| Crystal | Symmetry | Case | Functional | Remark | Result | expt. |
|---|---|---|---|---|---|---|
| In3AsTe3 | Cm | - | r2SCAN+rVV10 | - | vibrational free energy (50 K) 20 meV/atom; vibrational free energy (100 K) 12 meV/atom; vibrational free energy (200 K) -18 meV/atom; vibrational free energy (298 K) -59 meV/atom; vibrational free energy (600 K) -229 meV/atom; vibrational free energy (1000 K) -515 meV/atom | - |
| tetragonal Cu2HgSiS4 | #121 | - | r2SCAN | - | band edge's slope at 300 K (valence edge at a fixed lattice) 0.08 meV/K; band edge's zero point shift (valence edge at a fixed lattice) 29 meV; band edge's shift at 300 K (valence edge at a fixed lattice) 45 meV | - |
| monoclinic Er2OS2 | #14 | - | r2SCAN | - | mean longitudinal polar phonon 44 meV | - |
| monoclinic B4C | #8 | - | r2SCAN | - | energy above hull 0.0 meV/atom; cohesive energy 6.60 eV/atom; density 2.54 g/cm³ | B4C (R-3m): density = 2.51 g/cm³ (ceramic, sintered); B4C (rhombohedral, R-3m): cohesive energy = 6.36 eV per atom (atomization energy from thermochemical data at 298 K) |
| tetragonal Mo3P | #121 | - | r2SCAN | - | energy of formation -0.36 eV per atom | - |
| Tl2PbHfS4 | C2/c | at 300 K | r2SCAN+rVV10 | - | lattice thermal conductivity (a) 0.85 W/(m K); lattice thermal conductivity (b) 1.1 W/(m K); lattice thermal conductivity (c) 1.0 W/(m K) | - |
| TaRhSn | F-43m | - | r2SCAN | - | electronic permittivity 18.3; ionic permittivity 8.35; refractive index 4.28; birefringence 0.000; reflectance below the gap 0.386; electronic polarisability 11.9 Å³ per formula unit | - |
| monoclinic Li4Sr3Ge2N6 | #12 | - | r2SCAN | - | rms displacement along one axis at 298 K (Li) 0.113 Å; rms displacement along one axis at 298 K (Sr) 0.099 Å; rms displacement along one axis at 298 K (Ge) 0.065 Å; rms displacement along one axis at 298 K (N) 0.085 Å | - |
| cubic CuFe5O8 | #216 | T/K = 300 | r2SCAN+U | - | lattice thermal conductivity 8.7 W/(m K); isotopically pure lattice thermal conductivity 8.7 W/(m K); lattice thermal conductivity in 100 nm grains 4.6 W/(m K); lattice thermal diffusivity 2.9 mm²/s; isochoric heat capacity 3.04 MJ/(m³ K); heat capacity weighted anharmonic linewidth percent of frequency 2.2 | - |
| rhombohedral Sb2TeSe2 | #160 | positive charge carriers (holes) | r2SCAN with spin–orbit coupling | The undoped crystal's own electrons and holes change the coefficient by 10 μV/K or more up to 10¹⁹ per cm³ at 600 K and up to 10²⁰ at 900 K, and the second set's often at heavier doping and lower temperature too. Those values hang on the gap, and on giving electrons and holes the same relaxation time. r2SCAN usually makes a gap too narrow. HSE06 gives these bands a gap of 0.32 eV | Seebeck coefficient at 900 K (doping 1e+18 per cm³) 63 μV/K; Seebeck coefficient at 900 K (doping 1e+19 per cm³) 174 μV/K; Seebeck coefficient at 900 K (doping 1e+20 per cm³) 274 μV/K; Seebeck coefficient at 900 K (doping 1e+21 per cm³) 122 μV/K | - |
| tetragonal Cd2OTe | #122 | T/K = 300 | r2SCAN | - | lattice thermal conductivity (a) 2.4 W/(m K); lattice thermal conductivity (b) 2.4 W/(m K); lattice thermal conductivity (c) 2.3 W/(m K) | - |
| CsCl-type RuAl | - | - | r2SCAN | - | volume 13.3 Å³ per atom | volume = 13.39 Å³/atom (diffraction) |